According to r2SCAN meta-GGA, Ga6AlBN4As4 (space group P1, triclinic) (-1.5% biaxial strain in the (001) plane) has a volume of 15.2 Å³/atom.
According to GGA-PBEsol, Mg2Hg3S4Se (space group I-4m2, tetragonal) has a volume of 25.0 Å³/atom.
According to GGA-PBEsol, Rb2CuAgHfTe4 (space group C222, orthorhombic) (at 3 GPa) has a volume of 28.9 Å³/atom.
According to MEAM (force field), platinum (space group R-3m, rhombohedral) (-1% biaxial strain in the (0001) plane) has a volume of 14.9 Å³/atom. When unstrained Pt (Fm-3m) is measured, the volume is 15.09 Å³/atom (diffraction).
At the MACE-MPA-0 (machine-learned potential) level, Eu2Rh2Al8SiGe3 (space group I4mm, tetragonal) (at 4 GPa) shows a volume of 17.8 Å³/atom.
At the GFN1-xTB (tight binding) level, Ge3Si6C (space group Imm2) shows a volume of 20.2 Å³/atom.
According to r2SCAN meta-GGA, Sc3TaCo4 (space group P4/mmm, tetragonal) has a volume of 14.9 Å³/atom.
At the WC level, rock-salt lutetium bismuthide (space group Fm-3m, cubic) (-1% uniaxial strain along [001]) shows a volume of 28.7 Å³/atom.
At the GGA-PBEsol level, HfTa2VC3 (space group R3m, rhombohedral) (+1% biaxial strain in the (0001) plane) shows a volume of 12.1 Å³/atom.
At the GFN1-xTB (tight binding) level, 4H-silicon shows a volume of 22.0 Å³/atom. In experiments on Si (Fd-3m), the volume is 20.02 Å³/atom (diffraction).
According to r2SCAN meta-GGA, InAlO3 (space group R3c, rhombohedral) (-3% biaxial strain in the (10-10) plane) has a volume of 9.8 Å³/atom.
According to PET-MAD-S 1.6 (machine-learned potential), Cd2ZnS2Se (space group Imm2, orthorhombic) has a volume of 24.4 Å³/atom.
According to r2SCAN meta-GGA, ZrMoSi2C4 (space group P3m1) (P3m1 order with 30% unlike pairs) has a volume of 12.4 Å³/atom.
According to GGA-PBEsol, Nb3Ir (space group Pm-3n) has a volume of 16.7 Å³/atom. As measured, it has a volume of 16.92 Å³/atom (diffraction).
According to GGA-PBEsol, L12 AlCo3 (+1.5% biaxial strain in the (001) plane) has a volume of 11.0 Å³/atom.
At the r2SCAN meta-GGA level, NiAuSn2 (space group P2_1/m, monoclinic) shows a volume of 19.1 Å³/atom.
According to GGA-PBEsol, Ni5GeSi (space group P4/mmm, tetragonal) (-1% biaxial strain in the (110) plane) has a volume of 11.3 Å³/atom.
At the r2SCAN meta-GGA level, NaAg3ZrSe2S2 (space group Cmm2, orthorhombic) shows a volume of 26.5 Å³/atom.
According to r2SCAN meta-GGA, Mg5Ir6Al (space group Immm) has a volume of 14.5 Å³/atom.
According to r2SCAN+D3(BJ), Ga2TeS (space group R3m, rhombohedral) (-3% uniaxial strain along [1-100]) has a volume of 25.4 Å³/atom.
At the GGA-PBEsol level, MnB2GeO6 (space group R-3) (spins ferromagnetic) shows a volume of 9.1 Å³/atom.
According to r2SCAN meta-GGA, TaRhCu2 (space group Pmmn, orthorhombic) has a volume of 13.7 Å³/atom.
According to GGA-PBEsol, Au4Sn2BiSb (space group Fmmm) has a volume of 23.2 Å³/atom.
At the GGA-PBEsol level, V2Co3Ni (space group C2, monoclinic) shows a volume of 10.9 Å³/atom.
According to GGA-PBEsol, MnCoPtNi (space group Pmmm, orthorhombic) has a volume of 11.9 Å³/atom.
At the DFT-LDA level, SrB2PtO6 (space group R-3, rhombohedral) (-3.6% biaxial strain in the (0001) plane) shows a volume of 10.9 Å³/atom.
At the PET-OMat-S (machine-learned potential) level, Pb3STe2 (space group Immm, orthorhombic) (+1.5% biaxial strain in the (010) plane) shows a volume of 33.4 Å³/atom.
At the rVV10 level, NiSbSe4 (space group C2/m, monoclinic) (at 0.5 GPa) shows a volume of 23.0 Å³/atom.
At the r2SCAN meta-GGA level, CdHg2Zn2S5 (space group R3m) (at 4 GPa) shows a volume of 21.9 Å³/atom.
According to GGA-PBEsol, ZrNiSi (space group Pnma, orthorhombic) has a volume of 14.6 Å³/atom.
According to DFT-LDA, lead selenide (space group I4/mmm, tetragonal) has a volume of 28.8 Å³/atom. Experimentally, PbSe (Fm-3m) has a volume of 28.45 Å³/atom (120 K, diffraction).
According to DFT-LDA, CrIr3 (space group P63/mmc) (+1.5% uniaxial strain along [0001]) (remark: doubtful) has a volume of 13.2 Å³/atom.